- YAuSi (P6_3mc), neutral Au vacancy, supercell of 24 atoms: MS0 density of states within about 0.4 eV of the Fermi energy 0.417 states/eV per atom
- gamma-indium(II) selenide, two-dimensional crystal, thickness 1 layer: PBEsol+D3(BJ) E_vac − E_CBM 4.4 eV [measured: InSe (layered, R3m): electron affinity 4.45 eV (few layers)]
- Sr2Zr2Sb2OF2 (I4/mmm), (100) surface, 4.3 Å film: DFT (PBEsol) ionisation energy 3.2 eV
- dimagnesium silicate (P-3m1), Mn incorporated on the Si sublattice, substituted fraction x = 1/6: SOGGA (remark: doubtful) calculated widest gap in the density of states around E_F 1.066 eV [measured: undoped Mg2SiO4 (Pnma): optical gap 8.4 eV (optical absorption and reflectivity)]
- (100) MgNiO3 surface (Pnma), d_slab = 10.2 Å: r2SCAN meta-GGA surface formation energy 1.7 J/m²
- Pb6STe5 (P-1), Sb substituting for Pb (next to 1 S and 5 Te), 1 in 12: DFT-LDA (remark: doubtful: it includes the strain energy of another functional's geometry) energy of substitution 1.3 eV
- CaMnCl6, two-dimensional crystal: HSE06 hybrid DFT ionisation energy 8.7 eV
- In4Al2NP5 (Pm), neutral P interstitial, supercell of 24 atoms: r2SCAN meta-GGA calculated widest gap in the density of states around E_F 0.263 eV, calculated E_gap (HOMO-LUMO) 0.263 eV
- La2PdCu3Al4 (P-4m2), Si incorporated on the Al sublattice (site 1 of 3), substituted fraction x = 1/16: DFT (PBEsol) density of states within about 0.4 eV of the Fermi energy 0.636 states/eV per atom
- La2Y2O (P4/mmm), Gd incorporated on the Y sublattice (14-fold site), substituted fraction x = 1/12: HSE06 hybrid DFT total magnetic moment per cell 7.228 Bohr magnetons, largest local magnetic moment (spin contribution) 7.116 Bohr magnetons
- hexagonal WSi2 (P6222), Ge substituting for Si, 1 in 18: MS0 (remark: doubtful: it includes the strain energy of another functional's geometry) energy of substitution 0.4 eV
- Zr8N2O3 (C2/m): DFT (PBEsol) lowest zone-center optical phonon frequency (negative if imaginary) 128.6 cm^-1
- MoNi2 (I4/mmm): vdW-DF3-opt1 calculated electronic band gap 0.0 eV
- Y4SbBi3 (P2/c), Te incorporated on the Bi sublattice (site 3 of 3), dopant: Te, 8.33%: DFT-LDA (remark: doubtful) density of states within about 0.4 eV of the Fermi energy 0.194 states/eV per atom
- Fe2Ni3Al3 (Amm2): DFT (PBEsol) average distance from Ni to its 8 nearest neighbors 2.464 Å
- molybdic oxide-II, Ag incorporated on the Mo sublattice, substituted fraction x = 1/8: rVV10 total magnetic moment per cell 3 Bohr magnetons, largest local magnetic moment (spin contribution) 1.595 Bohr magnetons